Calculated properties

K₂MnCoF₆ (P4/mmm), uniaxial [100] strain of +2.4%, laterally clamped by LDA (remark: not the ground state) → net magnetic moment μ 0.8 Bohr magnetons per atom
MoMn (Cmmm), ε_[100] = +1%, uniaxial by LDA → net magnetic moment μ 0.6 Bohr magnetons per atom
FeCo₄ (I4/mmm), ε_[100] = +2%, uniaxial by PBE → net magnetic moment μ 1.8 Bohr magnetons per atom; vs measured: unstrained Fe0.2Co0.8 (alloy): saturation moment per atom 1.95 μB
FeCo₃Si₄ (R3) by PBEsol → net magnetic moment μ 0.1 Bohr magnetons per atom
NaLiFeO₂ (Cmc2₁) by PBE+U → net magnetic moment μ 0.8 Bohr magnetons per atom
gamma-nickel(II) orthosilicate, (111) biaxial strain, ε = -2.4% by PBEsol → net magnetic moment μ 0.6 Bohr magnetons per atom
Ti₂CrN₃ (Immm), [100], [010] shear strain component = +1.5% by PBE → net magnetic moment μ 0.3 Bohr magnetons per atom
hcp nickel (P6₃/mmc) by PBEsol → net magnetic moment μ 0.6 Bohr magnetons per atom; vs measured: Ni (Fm-3m): saturation moment per atom 0.6 μB (bulk value)
CoGaSn₂ (Cmce) by PBE → net magnetic moment μ 0.0 Bohr magnetons per atom
CrIr3Si4 (R3) by PBEsol → net magnetic moment μ 0.1 Bohr magnetons per atom
VSn2Se6 (P-3m1) by PBE → net magnetic moment μ 0.1 Bohr magnetons per atom
CoFe (Cmm2) by WC → net magnetic moment μ 2.1 Bohr magnetons per atom; vs measured: CoFe (Pm-3m): saturation moment per atom 2.5 μB (0 K)
Cs₂InTiH₆ (Fm3̄m) by LDA (VWN) → net magnetic moment μ 0.1 Bohr magnetons per atom
NiN₆H₁₂O₄ (C2/m), ε_[010] = +3.6%, uniaxial by LDA → net magnetic moment μ 0.1 Bohr magnetons per atom
Cu2FeSnSe4 (Fmm2), -2.4% biaxial strain in the (100) plane, other dimensions held by PBE → net magnetic moment μ 0.0 Bohr magnetons per atom
Na₃MnCPO₇ (P2₁/m), uniaxial [001] strain of +2%, laterally clamped by PBEsol → net magnetic moment μ 0.4 Bohr magnetons per atom
CoCu (R3̄m) by LDA → net magnetic moment μ 0.7 Bohr magnetons per atom
FeCoB (Cm), +1.6% uniaxial strain along [010], other dimensions held by PBEsol → net magnetic moment μ 1.0 Bohr magnetons per atom
Fe₅Mn₃ (Im3̄m) by LDA → net magnetic moment μ 1.7 Bohr magnetons per atom
Cr₂MnSb₃ (P3̄m1), ε_biax = +1% in the (0001) plane, all other strains zero by r2SCAN → net magnetic moment μ 1.6 Bohr magnetons per atom
Bi₂AlFeO₆ (Amm2) by RPBE → net magnetic moment μ 0.5 Bohr magnetons per atom
HfVN₂ (Pmmm), (001) biaxial strain, ε = -1.5% by PBE → net magnetic moment μ 0.0 Bohr magnetons per atom
Na₄Ni₂O₅ (Fddd) by PBE+U → net magnetic moment μ 0.0 Bohr magnetons per atom
MnCoP (Pnma) by PBE → net magnetic moment μ 1.0 Bohr magnetons per atom; vs measured: net moment 1.01 μB/atom (from the magnetisation)